DFT results

With r²SCAN, we obtain for TaCrCN in P3m1, No. 156 a volume per atom of 9.8 Å^3/atom.
Calculations on sodium bismuth disulfide (NaBiS2) in I4_1/amd, No. 141 with PET-OMat-S (machine-learned potential) yield a volume per atom of 24.0 Å^3/atom.
When Cu (Fm-3m) is measured, the volume is 11.81 Å³/atom (diffraction). Calculations on copper (Cu) with RPBE yield a volume per atom of 12.5 Å^3/atom.
Calculations on CsLaFeTaO6 in F-43m, No. 216 with r²SCAN yield a volume per atom of 13.2 Å^3/atom.